Computed values

[DFT-r2SCAN] TaO (space group R-3m, rhombohedral): volume = 11.0 Å³ per atom; vs observed: TaO (Fm-3m): volume = 10.81 Å³/atom (diffraction)
[DFT-r2SCAN] PtSrSeO6 (space group P312, trigonal), at the lattice parameters of SrPtWO6 (remark: without LO-TO splitting): highest zone-center phonon = 678 cm⁻¹
[AM05] ZnMg2O3 (space group P-6m2, hexagonal) (remark: doubtful: it includes the strain energy of another functional's geometry): formation energy = -2.17 eV per atom
[HISS] Y3N2 (space group R-3m), on the lattice of Sc3N2: density of states within about 0.2 eV of the Fermi level = 0.336 states/eV per atom
[DFT-r2SCAN] Zn3Ca2S4Se (space group I-4m2, tetragonal): density = 3.322 g/cm³, mean distance to the nearest neighbour = 2.475 Å, lattice constant a = 4.032 Å, lattice constant c = 29.74 Å, mean distance from the Ca site to its 4 nearest neighbours = 2.728 Å
[DFT-HSE06] ordered Mg0.75Zn0.25O (space group P3m1, trigonal), +2% uniaxial strain parallel to [0001]: calculated band gap = 3.66 eV
[PBEsol+DMFT] PtRhMoTa (space group Pmmm, orthorhombic): largest lasting moment of a d shell in the paramagnet = 0.175 μB, largest instantaneous moment of a d shell = 1.761 μB, mass enhancement of the quasiparticles = 1.111
[PBEsol+D3(BJ)] AlInO3 (space group R3m, rhombohedral) (remark: doubtful): hole mass (harmonic mean over directions) = 1.482 m_e